Computed values

With r2SCAN+rVV10, we obtain for Ir2PdZn3 (Cmmm) a theoretical band-gap energy of 0.00 eV.
Calculations on La2Pd2PAsO2 (P4mm) with PBEsol+DMFT yield a theoretical band-gap energy of 0.00 eV.
Calculations on chalcopyrite silver gallium sulfide (I-42d) with HSE06 yield a theoretical band-gap energy of 2.27 eV. In the lab, it shows a band gap of 2.56 eV.
With evGW@r2SCAN, we obtain for InGa3N4 (R3m) (+2.25% shear strain between [1-100] and [11-20]) a theoretical band-gap energy of 1.77 eV. When In0.25Ga0.75N (alloy, wurtzite, P63mc) is measured, the band gap is 2.71 eV (film, spectroscopic ellipsometry).
Calculations on ScV2Ga4 (I4/mmm) with PBEsol yield a theoretical band-gap energy of 0.00 eV.
With B1WC, we obtain for MoBr6 (R-3) (at 8 GPa) (remark: doubtful) a theoretical band-gap energy of 0.36 eV.
Calculations on cadmium selenide (R3m) with r2SCAN yield a theoretical band-gap energy of 1.09 eV. Experimentally, CdSe (P63mc) has a band gap of 1.74 eV (300 K).
Calculations on GeSiC2 (P-4m2) (at 2.5 GPa) with LDA yield a theoretical band-gap energy of 1.45 eV.
With HSEsol, we obtain for TiTaRuAl3 (Amm2) a theoretical band-gap energy of 0.00 eV.
Calculations on CuAuAl2S4 (I-4) with HSE06 yield a theoretical band-gap energy of 2.53 eV.
With mBEEF, we obtain for Sr2AsPS6 (R3) a theoretical band-gap energy of 2.56 eV.
With DD-RSH-CAM, we obtain for CuZn2AlTe4 (I-42m) a theoretical band-gap energy of 2.44 eV.
Calculations on Ba2BN2Br (R-3m) (on the lattice of Ba2BN2Cl) with PBEsol yield a theoretical band-gap energy of 2.28 eV.
Calculations on stannite Ag2ZnGeS4 with B3LYP yield a theoretical band-gap energy of 2.01 eV. In the lab, it shows a band gap of 2.5 eV (tetragonal).
Calculations on La2CoNiO6 (R-3) (+3.6% shear strain between [11-20] and [1-100]) with HISS (remark: doubtful: the k-points may have missed a band edge, or a crossing of bands) yield a theoretical band-gap energy of 2.37 eV.
Calculations on Ti6Ga2BC (C2/m) with HSE12 yield a theoretical band-gap energy of 0.00 eV.
Calculations on Au2SiS3 (Cmc21) with PBEsol+D3 yield a theoretical band-gap energy of 1.67 eV.
Calculations on Cs2SN2 (R-3m) with PBEsol yield a theoretical band-gap energy of 1.10 eV.
Calculations on Pd3MgO6 (Cmmm) with HSE06 yield a theoretical band-gap energy of 1.34 eV.
Calculations on FeCuB2 (Imm2) with HISS yield a theoretical band-gap energy of 0.00 eV.
With LDA, we obtain for MgMoN2 (P63/mmc) (+3% biaxial strain in the (0001) plane, other dimensions held) a theoretical band-gap energy of 0.29 eV.
Calculations on MgPt2Al (P4/mmm) with HISS yield a theoretical band-gap energy of 0.00 eV.
Calculations on SrTl2P2 (C2/m) with HSE06 (remark: doubtful) yield a theoretical band-gap energy of 0.31 eV.
With r2SCAN0+SOC, we obtain for MgIn2SeS3 (P1) a theoretical band-gap energy of 3.63 eV.